Simulation summary

CaMnO2 (Pmmn), 2/2 SL
functional: HSE06
net magnetization: 1.25 μ_B/atom

full-Heusler MnCo2Si
functional: mBEEF
net magnetization: 1.25 μ_B/atom
measured: saturation moment per atom 1.235 μB (polycrystal, 4.2 K, magnetisation at 70 kOe)